Computed values

We ran PET-OMat-S (machine-learned potential) on NiAuCuIn [#93] and found that its maximum zone-centre phonon frequency ω_max of the modelled cell is 200.9 1/cm and its configurational energy (F-43m ordering taken as zero) is -0.748 meV per atom.
When CsRbH2 [#123] (-1.2% biaxial strain in the (110) plane) is calculated with HSE06@PBE, the calculated energy gap is 3.57 eV.
We ran r²SCAN on Cu2InBSe4 [#39] and found that its theoretical density is 5.710 g cm⁻³, its mean nearest-neighbor separation is 2.223 Å, its cell length a is 7.832 Å, its b lattice parameter is 7.823 Å and its c-axis length is 10.80 Å.
When unstrained Fe (Fm-3m) is measured, the volume is 11.58 Å³/atom (diffraction). When elemental iron [#225] (+1% uniaxial strain along [111]) is calculated with PET-OMat-S (machine-learned potential), the cell volume per atom is 10.5 Å3/atom.
We ran WC on rocksalt cadmium(II) selenide (+5.4% shear strain between [110] and [001]) and found that its N(E) within ~0.2 eV of E_F is 0.282 states/eV per atom, its mean Fermi speed is 4.304 10⁵ m/s, its energy relative to the unstrained structure is 5.394 meV per atom and its shear stress τ is 1.431 GPa.
When Zr3NbCN2 [#44] is calculated with PET-OMat-S (machine-learned potential), the E_f is -1.21 eV/atom.
When MgPbSSe [#160] (-2.4% uniaxial strain along [0001]) is calculated with GGA-PBEsol, the mean strain normal to the load axis is 0.830 %.
We ran HSEsol on C10H12P2O4 [#2] (at 2 GPa) and found that its calculated energy gap is 4.39 eV.
We ran GGA-PBEsol on TeS [#186] and found that its cell volume per atom is 38.4 Å3/atom.
When EuNi4Sb2 [#136] is calculated with GGA-PBEsol (remark: without LO-TO splitting), the highest-frequency Γ mode without LO–TO splitting is 243 1/cm.
When Ti2TaNbCu2Al10 [#139] is calculated with MACE-MPA-0 (machine-learned potential), the lowest optical phonon frequency at Γ (imaginary shown as negative) is 64.11 1/cm.
When murdochite-type Mg6MnO8 (-0.5% uniaxial strain along [001]) is calculated with r²SCAN, the calculated energy gap is 2.94 eV.
When TaRuCo2 [#123] (+1.2% uniaxial strain along [100]) is calculated with DFT-LDA, the cell volume per atom is 12.3 Å3/atom.
Measurements on TiCo2 (Fd-3m) find a = 6.691 Å (TiCo2(c), cubic). When C15 TiCo2 is calculated with r²SCAN, the cell length a is 6.578 Å, the theoretical density is 7.735 g cm⁻³ and the mean nearest-neighbor separation is 2.459 Å.
When C20H14F4O4 [P-1] is calculated with HSE06+D3(BJ), the calculated energy gap is 3.57 eV.
When CdI2-type silicon(IV) sulfide (+4.5% shear strain between [0001] and [1-100]) is calculated with r²SCAN, the calculated energy gap is 1.68 eV.
We ran PET-OMat-S (machine-learned potential) on Ag2AuIn4 [#12] and found that its modulus of rigidity (Hill average) is 11.05 GPa, its Young's modulus (Voigt–Reuss–Hill average) is 30.50 GPa, its Voigt-Reuss-Hill Poisson ratio ν_VRH is 0.380, its polycrystalline longitudinal elastic wave velocity v_l is 2.586 km/s, its aggregate shear-wave velocity V_S is 1.137 km/s and its θ_D from elastic constants is 132.1 K.
When Ta3Mo4 [R3m] is calculated with EAM (force field) (remark: without LO-TO splitting), the highest-frequency Γ mode without LO–TO splitting is 227 1/cm.
When La4Si2O [#139] is calculated with r²SCAN, the E_f is -1.34 eV/atom.
We ran GGA-PBEsol on VHfCN [#160] (-0.75% uniaxial strain along [1-100]) and found that its calculated energy gap is 0.00 eV.
We ran r²SCAN on Sn3Sb2Se3Te3 [#12] and found that its cell volume per atom is 30.1 Å3/atom.
We ran DFT-LDA on potassium metatantalate [#221] (+2% biaxial strain in the (110) plane, other dimensions held) (remark: doubtful) and found that its hole conductivity effective mass (directional harmonic mean) is 1.443 m_e.
When CoNi2CuSn4 [#156] (+2.25% shear strain between [0001] and [11-20]) is calculated with rVV10, the N(E) within ~0.2 eV of E_F is 0.587 states/eV per atom.
When K2Ti4O9 [C2/m] (at 16 GPa) is calculated with r2SCAN+D3(BJ) (remark: doubtful), the hole conductivity effective mass (directional harmonic mean) is 4.228 m_e.
We ran r²SCAN on calcium bismuth tantalate [#139] and found that its median optical transition energy is 6.863 eV.
When SrIrCo [#74] is calculated with GGA-PBEsol, the net spin moment is 0.47 μB per atom.
When In2GaSe2S [#156] is calculated with r2SCAN+D3(BJ), the m_e* is 0.14 m_e.
We ran optB88-vdW on Sc3P2Bi [#194] (remark: doubtful: the average over energy may be far from the value at the Fermi level itself, and can even change the other way) and found that its N(E) within ~0.4 eV of E_F is 0.400 states/eV per atom.
When CuAl2-type AgIn2 (-0.75% uniaxial strain along [001]) is calculated with r²SCAN (remark: doubtful: the k-mesh, or the interpolation on it, may be too coarse), the energy relative to the unstrained structure is 0.390 meV per atom and the uniaxial stress (tension positive) is -0.400 GPa.
We ran PBEsol+DMFT on NbFe2Co8 [C2/m] and found that its largest lasting magnetic moment of any d shell in the paramagnetic regime is 1.612 Bohr magnetons, its max. instantaneous d moment is 2.290 Bohr magnetons and its quasiparticle mass enhancement is 2.310.
When Cr7Ge [#200] is calculated with GGA-PBEsol, the N(E) within ~0.2 eV of E_F is 0.947 states/eV per atom.
Experimentally, MoSSe (Janus 1H monolayer, P3m1) has an optical gap of 1.75 eV (monolayer, 77 K, photoluminescence). We ran rev-vdW-DF2 on MoSSe [#8] and found that its calculated energy gap is 0.81 eV.